First-principles data

According to PBEsol, Zr4Ir2Co (R-3m) (at 16 GPa) has a density of states N(E) averaged over approximately EF ± 0.2 eV of 0.782 states/eV per atom, a spin polarization near EF of 13.02 % and a maximum local spin moment of 0.651 Bohr magnetons.
According to LDA, cubic SrVO3 (Pm-3m) (remark: doubtful) has a maximum local spin moment of 0.181 Bohr magnetons.
According to evGW0@r²SCAN, orthorhombic cadmium titanium oxide (CdTiO₃) (Pnma, no. 62) has a calculated energy gap of 3.85 eV. In experiments on CdTiO3 (Pnma), the band gap is 2.8 eV (powder, diffuse reflectance).
At the PBEsol level, monoclinic MgTiP₂O₈ (C2/m, no. 12) shows an average volume per atom of 11.1 Å³ per atom.